formula, space group, theory, theoretical band gap [eV], measured
Cu₂MgSiS₄, "Pmn2₁, no. 31", an optimally tuned hybrid with spin-orbit coupling, 3.46, "band gap 3.2 eV (powder, UV/Vis/NIR diffuse reflectance)"
Lu₁₅GaO₁₆Se₈, "Cm, no. 8", r2SCANh, 2.54, -
rhombohedral Al₄C₃, "R3̄m, no. 166", r2SCAN+rVV10, 1.68, band gap 3.0 eV (approximate value)
orthorhombic Ca₃AsN, -, HSE06, 1.71, -
MgHgSe₂, "Pmn2₁, no. 31", HSE06, 1.30, -
orthorhombic BeSiN2, Pna21, SCAN, 5.81, -
Ag₂InGaO₄, "C2/m, no. 12", r2SCAN, 0.85, -
HfGa₂₆As₂₇, "F4̄3m, no. 216", HSE06, 0.00, -
LiCuTe, "F4̄3m, no. 216", r2SCANh, 1.99, -
Rb₂SnO₃, "Cmcm, no. 63", HSE06, 3.93, -
Zr₅ZnSb₃, "P6₃/mcm, no. 193", r2SCAN, 0.00, -
GaSe, "Pnnm, no. 58", HSE06, 1.94, GaSe (phase not stated): band gap 2.0 eV
CaAl2Si2-type BaMg₂As₂, -, QSGW, 2.38, -
Gd₃InTa₁₂O₃₆, "Cm, no. 8", HSE06, 4.78, -
langasite-type La₃Ga₅ZrO₁₄, -, DD-RSH-CAM with spin-orbit coupling, 6.99, -
CaY₅In₃, "P6₃/mcm, no. 193", r2SCAN, 0.00, -
Ba₃La₂O₆, "P3̄m1, no. 164", r2SCAN, 2.80, -
KLaCr2O8, P21/c, HSE06, 4.26, -
LiSrAs, "Pnma, no. 62", HSE06, 1.73, -
K2BaNb2O7, I4/mmm, HSE06, 2.87, -
LaRhH, Cmcm, r2SCAN, 0.00, -
Ba₃Bi₂O₈, "R3̄m, no. 166", HSE06, 3.06, -
Tl₂ZrS₃, "P2₁/m, no. 11", HSE06, 1.42, -
orthorhombic Mo₂C, -, r2SCAN, 0.00, "band gap 0 eV (alpha-Mo2C, orthorhombic, a metal, no gap)"